Computed values

With PET-OMAD-S (machine-learned potential), we obtain for ZrRuSi (P-62m) ([1-100]–[11-20] shear strain: +6.75%) an energy relative to the unstrained cell of 22.57 meV/atom and a shear stress of 6.919 GPa. With DFT (r2SCAN), we obtain for Sr2HfPbO6 (Fm-3m) (under 4.5 GPa) (remark: doubtful) a hole mass (harmonic mean over directions) of 1.233 m_e. With DFT-PBEsol, we obtain for Fe2CoPt (Cmcm) a magnetic moment of 1.84 μB per atom. With PET-OMAD-S (machine-learned potential), we obtain for ScGaAl2N4 (P-42m) an elastic constant C44 of 99.87 GPa. With DFT-PBE, we obtain for CuAu-ordered GaAlAs2 (P-4m2) a hole mass (harmonic mean over directions) of 0.133 m_e. Calculations on SnMoS4 (P-6m2) with PBE0 yield a calculated band gap of 1.15 eV. Calculations on a 2D sheet of Mo2S3Se with HSE06@PBE yield a calculated band gap of 2.14 eV. Calculations on AuCrTe2 (P-3m1) with DFT (r2SCAN) (remark: not the ground state; doubtful: it includes the strain energy of another functional's geometry) yield a formation energy of -0.16 eV per atom. Calculations on FePtAuNi (Pmmm) (under 4 GPa) with PET-OMat-S (machine-learned potential) yield a volume of 13.9 Å³ per atom. With DFT-PBEsol, we obtain for a sheet of GeSb2Te4 a mean in-plane Young's modulus of the sheet of 88.99 N/m. With DFT-PBEsol, we obtain for Cd3ZnS4 (Cm) (uniaxial strain ∥ [100]: +2.4%) a volume of 23.3 Å³ per atom. Calculations on AlPb2NbO6 (Pmm2) with mBJ (remark: doubtful) yield an electron effective mass of 1.28 electron masses. Calculations on YScInN3 (P3m1) (uniaxial strain ∥ [0001]: -1%) with DFT-PBEsol (remark: doubtful) yield a hole mass (harmonic mean over directions) of 0.554 m_e. With SevenNet-0 (machine-learned potential), we obtain for HfNbN2 (P-6m2) an elastic constant C44 of 117.0 GPa, a Poisson's ratio (Hill average) of 0.352, a longitudinal speed of sound in a polycrystal of 6.162 km/s, a transverse speed of sound in a polycrystal of 2.943 km/s and an elastic Debye temperature of 439.8 K. Calculations on Ga3AlAs3Sb (P3m1) (-1.2% biaxial strain parallel to (10-10)) with DFT-PBEsol yield an energy relative to the unstrained cell of 2.790 meV/atom and a mean in-plane stress, positive in tension of -1.540 GPa. With DFT (r2SCAN), we obtain for Cs2SnBr3I3 (Fmm2) (+2.4% biaxial strain parallel to (100)) a calculated band gap of 0.85 eV. Experiment gives unstrained Cs2SnBr3I3 (cubic, Fm-3m) a band gap of 1.43 eV. With DFT-PBEsol, we obtain for B4 magnesium monoxide (lattice parameters set to ZnO values) a lowest optical phonon at the zone centre (negative if imaginary) of 167.8 cm⁻¹. With DFT (LDA), we obtain for face-centered cubic nickel a bulk modulus of 257 GPa. As measured, it has a bulk modulus of 188 GPa (fcc, 0 K). With CHGNet 0.3.0 (machine-learned potential), we obtain for zinc-blende SiGe (remark: without LO-TO splitting) a highest zone-center phonon of 238 cm⁻¹. In experiments on Si0.5Ge0.5 (diamond-type random alloy, Fd-3m), the highest zone-centre phonon is 490 cm⁻¹ (film, 300 K, Raman scattering). With PBEsol+D3, we obtain for MgCd2SnO4 (Amm2) a calculated band gap of 0.79 eV. With DFT-PBEsol, we obtain for PtH4 (I4_1md) (remark: without LO-TO splitting) a highest zone-center phonon of 2288 cm⁻¹. With DFT-PBEsol, we obtain for Mn3WP2As2 (Pm) (+3.6% biaxial strain in the (001) plane) a lattice constant a of 5.712 Å, a lattice constant b of 3.353 Å, a lattice constant c of 5.830 Å, a density of 8.336 g/cm³, a mean distance to the nearest neighbour of 2.357 Å and a shortest distance from As to its first shell of neighbours of 2.345 Å. With PET-OMat-S (machine-learned potential), we obtain for B31 nickel monosilicide (-0.8% biaxial strain parallel to (001)) (remark: doubtful: it relaxed to a cell whose proportions differ from the given one's by over 8%) an energy relative to the unstrained cell of 1.282 meV/atom and a mean in-plane stress, positive in tension of -2.160 GPa. With GW (G0W0 from PBE), we obtain for AlN (aluminium nitride) (P6_3/mmc) (initialized in the NiAs-type phase) a calculated band gap of 6.22 eV. Experimentally, AlN (phase not stated) has a band gap of 6.2 eV (298 K, second group's measurement, ±0.1 eV, optical absorption). Calculations on MoGa (P213) (on the lattice of MoSi) with DFT (r2SCAN) yield a density of states within about 0.2 eV of the Fermi level of 0.613 states/eV per atom. Calculations on Pt2SSe (P-6m2) (lattice parameters set to Ni2SSe values) with DFT-PBE (remark: without LO-TO splitting) yield a highest zone-center phonon of 290 cm⁻¹. With rev-vdW-DF2, we obtain for WO2 (P63/mmc) a volume of 11.6 Å³ per atom. Measurements on WO2 (P21/c) find a volume of 11.09 Å³/atom (diffraction). With HSE06@PBE, we obtain for a 2D sheet of Sb4S3SeTe2 (in-plane uniaxial ε = -2.4%, ⊥ shortest lattice translation) a calculated smallest direct gap of 1.278 eV. Calculations on cubic germanium(II) telluride (Fm-3m) with PET-OMAD-S (machine-learned potential) yield a shear modulus (Hill average) of 31.52 GPa, a Young's modulus (Hill average) of 78.92 GPa, an energy relative to the R3m structure of 4.64 meV/atom, a Poisson's ratio (Hill average) of 0.252, a longitudinal speed of sound in a polycrystal of 3.829 km/s and a transverse speed of sound in a polycrystal of 2.206 km/s. When GeTe (R3m) is measured, the shear modulus is 23.4 GPa (ultrasonic pulse-echo time of flight), the Young's modulus is 50.9 GPa (resonant ultrasound spectroscopy at room temperature) and the Poisson's ratio is 0.27 (resonant ultrasound spectroscopy at room temperature). When GeTe (rhombohedral, R3m) is measured, the longitudinal speed of sound is 3.384 km/s (ceramic, 300 K, ultrasonic flaw detector) and the transverse speed of sound is 1.959 km/s (ceramic, 300 K, ultrasonic flaw detector). With DFT-PBE, we obtain for wurtzite GaAs (P63mc) a calculated band gap of 0.15 eV. In the lab, GaAs (phase not stated) shows a band gap of 1.42 eV (crystalline material). With DFT-PBEsol, we obtain for Hf5NbC2N4 (P-3m1) a density of 12.91 g/cm³, a mean distance to the nearest neighbour of 2.241 Å, a lattice constant a of 3.188 Å, a lattice constant c of 15.57 Å and a mean distance from the Nb site to its 6 nearest neighbours of 2.244 Å. Calculations on GaCrO3 (R3c) with PBE+U yield an electron effective mass of 1.66 electron masses.